Calculated properties

1. CaH4CdO4, sheet: HSE03 theoretical smallest direct gap 4.125 eV
2. YIn$_{2}$ScN$_{4}$ (No. 156), +3% biaxial strain in the (11-20) plane: DFT-HSE06 theoretical smallest direct gap 1.586 eV
3. hexagonal boron nitride, +3% biaxial strain in the (0001) plane: HSE06@PBE theoretical smallest direct gap 4.605 eV [experiment: BN (hexagonal (layered), P63/mmc): smallest direct gap = 6.42 eV (film, 300 K, photocurrent excitation spectroscopy)]
4. ferroelectric LN (No. 161), -2% uniaxial strain along [1-100]: HSE06@PBE theoretical smallest direct gap 5.521 eV [experiment: unstrained LiNbO3 (R3c): smallest direct gap = 4.3 eV (single crystal, 298 K, direct transition)]